beta-cristobalite SiO₂ (space group I-42d) / MS2 / average volume per atom 15.2 Å³/atom; vs observed: SiO2 (P3221): volume = 12.55 Å³/atom (diffraction)
WPt2Cu (space group P4/mmm) / PET-OMat-S (machine-learned potential) / Voigt–Reuss–Hill shear modulus 87.89 GPa / E_VRH 231.7 GPa / elastic stiffness coefficient c11 372.0 GPa / elastic stiffness coefficient c12 107.9 GPa / elastic stiffness coefficient c13 176.2 GPa / elastic stiffness coefficient c33 256.1 GPa
TiAg₂ (space group Cmmm), on the lattice of TiRu2 / PBEsol / average nearest-neighbor distance ⟨dNN⟩ 2.663 Å / average of the 12 shortest interatomic distances from the Ag site 2.714 Å
CsRbLi2Se2 (space group P4mm) / PET-OMat-S (machine-learned potential) / lowest Γ-point phonon frequency excluding acoustic modes (imaginary reported as negative) 59.18 cm^-1
CuZnVO₄ (space group Cmcm) / r2SCAN / mean electronic dielectric constant ε∞ 6.145 / long-wavelength index of refraction (isotropic average) 2.479
Zr₂PtS₄Se₂ (space group P3m1) / optB88-vdW / effective mass of electrons 0.66 mₑ
AgTaO₃ (space group R-3) / PBEsol (remark: without LO-TO splitting) / highest phonon wavenumber at q = 0 (without LO–TO splitting) 753 cm^-1
ZnSeF (space group C2), +2.4% biaxial strain in the (001) plane / HSE06 / cell parameter a 8.697 Å / unit-cell edge length b 6.716 Å / lattice parameter c 6.063 Å / density ρ 3.814 g/cm³ / average nearest-neighbor distance ⟨dNN⟩ 2.084 Å / minimum first-shell coordination distance d_min of F 1.928 Å
V₆PtCd (space group Pm-3) / PBEsol / incompressibility 202 GPa
ordered Ba₀.₅Sr₀.₅Al₂O₄ (space group P-31m) / RS-DDH / calculated bandgap energy 7.74 eV
Mo₃TeS₈ (space group R-3m) / r²SCAN+rVV10 / E_form -0.47 eV per atom
Y₂ZnSb₄ (space group P-4m2) / optPBE-vdW / N(E) within ~0.2 eV of EF 0.351 states/eV per atom